crystal	space group	system	theory	remark	result	measured
cubic SrTiO3	Pm-3m	-1.2% biaxial strain in the (110) plane	PBEsol	-	calculated minimum direct band gap 2.095 eV	unstrained SrTiO3 (cubic perovskite, Pm-3m): smallest direct gap = 3.75 eV (Γ-Γ)
CrSnTe3	-	2D sheet	PBEsol	-	maximum spin magnetic moment on a single atom 2.991 μB	-
cubic yttrium orthoaluminate	Pm-3m	on the lattice of LaAlO3	MACE-MPA-0 (machine-learned potential)	-	B_0 139 GPa	YAlO3 (GdFeO3-type perovskite, Pnma): bulk modulus = 192 GPa (isothermal, from high-pressure compression)
tetragonal Al2GaScN4	P-42m	+1.6% biaxial strain in the (001) plane	B3LYP	-	calculated minimum direct band gap 5.068 eV	-
NiCl2	-	sheet	PW91+U	-	frequency of the lowest Γ-point optical mode (negative values denote imaginary frequencies) 153.9 cm^-1	-
monoclinic AlGa2InP4	Pm	+2% uniaxial strain along [001]	rSCAN	-	volume 21.9 A^3/atom	-
orthorhombic PtTiSi	Pnma	+2.4% biaxial strain in the (100) plane, other dimensions held	MACE-MPA-0 (machine-learned potential)	-	strain energy 23.89 meV/atom; mean in-plane stress σ_∥ (positive = tensile) 9.879 GPa	-
tetragonal AlHgLuC2	P-4m2	-	HSE06@PBE	-	calculated minimum direct band gap 1.311 eV	-
tellurium-I	-	-	PBEsol	without LO-TO splitting	highest Γ-point phonon frequency 124 cm^-1	highest zone-centre phonon = 141.2 cm⁻¹ (powder, Raman)
tetragonal tin selenide	P42/mmc	-	r2SCAN	-	volume 30.2 A^3/atom	SnSe (Fm-3m): volume = 27.27 Å³/atom (diffraction)
rhombohedral Nb3Ta4C7	R3m	-	PBEsol	-	N(E) within ~0.4 eV of E_F 0.328 states/eV per atom	-
cubic Cu2Se	Fm-3m	-	LDA	-	cell length a 5.665 Å; ρ_calc 7.529 g/cm^3; average nearest-neighbour interatomic distance 2.453 Å	a = 5.761 Å (fluorite type), density = 6.8 g/cm³ (α)
trigonal Zn2CdSe3	P3m1	P3m1 order with 33% unlike pairs	r2SCAN	-	volume 24.7 A^3/atom	-
rhombohedral NbTiHf2N4	R3m	-2% biaxial strain in the (0001) plane	PBEsol	-	perpendicular strain ε_⊥ along the (0001) normal 1.818 %	-
monoclinic B6N5As	Cm	at 4 GPa	r2SCAN	-	distance from arsenic to the furthest atom in its first coordination sphere 1.902 Å; relative change in volume ΔV/V_0 -1.336 %	-
orthorhombic Al8MoTi3	Imm2	-1.5% biaxial strain in the (001) plane	PBE	-	N(E) within ~0.4 eV of E_F 0.531 states/eV per atom	-
trigonal sulfur	P3121	-	RPBE+D3	doubtful: it relaxed to a cell whose proportions differ from the given one's by over 8%	arithmetic mean of the Voigt and Reuss shear moduli 7.93 GPa; E_Hill 19.82 GPa; elastic stiffness constant C11 11.62 GPa; elastic stiffness constant C12 3.57 GPa; elastic stiffness constant C13 6.73 GPa	S (Fddd): Young's modulus = 19.4 GPa; S (orthorhombic, Fddd): shear modulus = 5.3 GPa (single crystal, 298 K, isotropic aggregate value)
tetragonal Hg2SeTe	P-4m2	-4.5% uniaxial strain along [001]	AM05	-	strain energy 4.199 meV/atom; tension-positive uniaxial stress -0.903 GPa	-
Cs4ClBr3	Cmmm	-0.5% biaxial strain in the (001) plane	PBE+D4	-	calculated minimum direct band gap 4.375 eV	-
trigonal SnCdMgO3	P3m1	-	HSE06@PBE	-	calculated energy band gap 0.66 eV	-
W2Mo	P-3m1	+1.5% biaxial strain in the (0001) plane	WC	-	N(E) within ~0.2 eV of E_F 0.511 states/eV per atom; Fermi-surface average of v_F 7.618 10⁵ m/s	-
monoclinic ThCN	C2/m	-2% biaxial strain in the (100) plane	PBEsol	-	strain energy 4.333 meV/atom; mean in-plane stress σ_∥ (positive = tensile) -2.139 GPa	-
half-Heusler FeTaSb	-	-	r2SCAN+rVV10	-	ΔE_f -0.20 eV per atom	-
cubic AlPtMo6	Pm-3	-	PET-OMat-S (machine-learned potential)	-	arithmetic mean of the Voigt and Reuss shear moduli 88.43 GPa; E_Hill 233.6 GPa; elastic stiffness constant C11 371.2 GPa; elastic stiffness constant C12 140.4 GPa; elastic stiffness constant C44 73.94 GPa	-
tetragonal CdPbCs2Cl6	P4/mmm	-	SevenNet-l3i5 (machine-learned potential)	-	ΔE_f -1.53 eV per atom	-
trigonal GaIn2As3	P3m1	-	r2SCAN	-	arithmetic mean of the Voigt and Reuss shear moduli 31.54 GPa; E_Hill 80.48 GPa; elastic stiffness constant C11 107.3 GPa; elastic stiffness constant C12 38.97 GPa; elastic stiffness constant C13 33.03 GPa; elastic stiffness constant C33 114.3 GPa	-
monoclinic BiSbTe3	Cm	-	PBE+D3(BJ)	-	volume 31.8 A^3/atom	-
Al2SeS	P-6m2	-	rev-vdW-DF2	without LO-TO splitting	highest Γ-point phonon frequency 476 cm^-1	-
Ru2Co	P-62m	on the lattice of Ru2Pt	vdW-DF	-	N(E) within ~0.2 eV of E_F 1.330 states/eV per atom; spin polarization near the Fermi level -1.03 %; maximum spin magnetic moment on a single atom 1.075 μB	-
rhombohedral TiZrN2	R-3m	-1% biaxial strain in the (0001) plane	CHGNet 0.3.0 (machine-learned potential)	-	strain energy 1.369 meV/atom; mean in-plane stress σ_∥ (positive = tensile) -2.082 GPa	-
Sn3ZrS8	-	2D sheet	PBE	-	valence band maximum below the vacuum level 6.80 eV	-
Zr4C3	R-3m	-	PBEsol	-	ΔE_f -0.83 eV per atom	-